According to SevenNet-0 (machine-learned potential), Ta3NbRe2 (P4/mmm) (remark: without LO-TO splitting) has a highest zone-center phonon of 145 cm⁻¹.
At the PBEsol level, CsRb2Ir3O6 (Cm) (remark: without LO-TO splitting) shows a highest zone-center phonon of 578 cm⁻¹.
According to r²SCAN, MgGeS2 (R-3m) (remark: without LO-TO splitting) has a highest zone-center phonon of 277 cm⁻¹.
At the r²SCAN level, Cu7Al (Fm-3m) (remark: without LO-TO splitting) shows a highest zone-center phonon of 319 cm⁻¹.
According to r²SCAN+D3(BJ), Nb2SSe3 (P3m1) (remark: without LO-TO splitting) has a highest zone-center phonon of 368 cm⁻¹.
According to PBEsol, CoNi3 (R-3m) (+2.4% biaxial strain in the (0001) plane) (remark: without LO-TO splitting) has a highest zone-center phonon of 306 cm⁻¹.
According to PBEsol, Pb3Cd2SeTe4 (R-3m) (remark: without LO-TO splitting) has a highest zone-center phonon of 135 cm⁻¹.
According to MACE-MPA-0 (machine-learned potential), TlAsTe2 (R3m) (remark: without LO-TO splitting) has a highest zone-center phonon of 190 cm⁻¹.
At the PET-OMat-S (machine-learned potential) level, Li3LaAs2 (P-3m1) (remark: without LO-TO splitting) shows a highest zone-center phonon of 404 cm⁻¹.
According to r²SCAN+rVV10, Sn2O3 (R-3) (remark: without LO-TO splitting) has a highest zone-center phonon of 653 cm⁻¹.
At the rVV10 level, InGeTe (R-3m) (remark: without LO-TO splitting) shows a highest zone-center phonon of 228 cm⁻¹.
At the optPBE-vdW level, 3R-TaS2 (R3m) (-3% uniaxial strain along [0001]) (remark: without LO-TO splitting) shows a highest zone-center phonon of 390 cm⁻¹. In the lab, unstrained TaS2 (2H, P63/mmc) shows a highest zone-centre phonon of 404 cm⁻¹ (single crystal, 300 K, Raman spectroscopy).
At the MACE-MPA-0 (machine-learned potential) level, BaSr2SnO (P4/mmm) (remark: without LO-TO splitting) shows a highest zone-center phonon of 195 cm⁻¹.
At the PBEsol level, HfZr3CN2 (Imm2) (remark: without LO-TO splitting) shows a highest zone-center phonon of 571 cm⁻¹.
According to PBEsol, Cs3F2Br (P-3m1) (-4.5% biaxial strain in the (10-10) plane, other dimensions held) (remark: without LO-TO splitting) has a highest zone-center phonon of 219 cm⁻¹.
According to PBEsol, Cu3In3SiSe8 (P-4) (on the lattice of Cu3Ga3SiSe8) (remark: without LO-TO splitting) has a highest zone-center phonon of 436 cm⁻¹.